{"compound": "CsScSe₃Zn", "space_group": "Cmcm", "system": "(010) surface plane", "method": "band alignment in G0W0 (on r2SCAN's bands)", "remark": "about 2.0 eV more on a face of like energy", "quasiparticle ionisation energy (IE) from G_0W_0 [eV]": 3.63, "depth of the G0W0 conduction band minimum below the vacuum level at the most stable surface [eV]": 0.35}
{"compound": "L10 IrTi", "method": "DFT (r2SCAN)", "calculated density [g cm⁻³]": 13.41, "energy relative to the most stable decomposition products [meV atom⁻¹]": 24, "cohesive energy [eV/atom]": 6.84, "DOS at the Fermi level [per eV per atom]": 0.93}
{"compound": "CaPtSn", "space_group": "Pnma", "system": "(210) surface plane", "method": "DFT (r2SCAN)", "specific surface energy [J/m²]": 0.90}
{"compound": "O₆ScY₃", "space_group": "Ia3̄", "method": "G0W0 from r2SCAN, before the exciton", "calculated G0W0 band gap without excitonic effects [eV]": 5.91}
{"compound": "CO₂Zr₆", "space_group": "P3̄1m", "system": "(101̄1) surface plane", "method": "DFT (r2SCAN)", "specific surface energy [J/m²]": 1.87}
{"compound": "Ni₅RbSb₃", "space_group": "Cmcm", "method": "DFT (r2SCAN)", "mean atomic volume [Å^3/atom]": 18.2}
{"compound": "Zr3Ni6Al2", "space_group": "Im-3m", "method": "DFT (r2SCAN)", "formation energy from the elements [eV/atom]": -0.57}
{"compound": "SeSi₂", "space_group": "Cmcm", "method": "r2SCAN+rVV10", "mean atomic volume [Å^3/atom]": 22.8}
{"compound": "AlC₃Ta₄ MAX phase", "method": "DFT (PBEsol)", "mean atomic volume [Å^3/atom]": 12.6, "observed": "volume 12.64 Å³/atom (293 K, diffraction)"}
{"compound": "Bi2O2Se", "space_group": "I4/mmm", "system": "Hf on Bi's site", "method": "a hydrogen-like model (on r2SCAN's band mass)", "remark": "a hydrogen-like estimate", "donor level below the CBM (HSE06) [eV]": 0.00, "HSE06 ionization energy of the deepest defect level, measured from the nearer band edge [eV]": 0.00}
{"compound": "MgZn3Te4", "space_group": "P-43m", "method": "hybrid DFT (HSE06)", "calculated smallest direct gap [eV]": 2.37, "observed": "MgZn3Te4 (alloy, F-43m): band gap 2.4 eV (UV-vis-NIR transmittance)"}
{"compound": "CdHg₂Te₃", "space_group": "Imm2", "method": "hybrid DFT (HSE06)", "calculated smallest direct gap [eV]": 0.47, "calculated SOC-corrected band gap [eV]": 0.17}
{"compound": "Au2Bi3", "space_group": "P63/mmc", "method": "DFT (r2SCAN)", "mean atomic volume [Å^3/atom]": 27.5}
{"compound": "B₂S₄Sr", "space_group": "P2₁/c", "method": "a search for surface states (r2SCAN)", "calculated extent of unoccupied surface states into the band gap [eV]": 0.01, "calculated extension of filled surface states into the gap from the valence band edge [eV]": 0.00, "calculated total in-gap energy width of surface states [eV]": 0.01}
{"compound": "Be₂P₃SbSn₂", "space_group": "C2", "method": "DFT (r2SCAN)", "formation energy from the elements [eV/atom]": -0.19}
{"compound": "CuPt-ordered AlAs₂Ga", "method": "r2SCAN+rVV10", "mean atomic volume [Å^3/atom]": 22.6}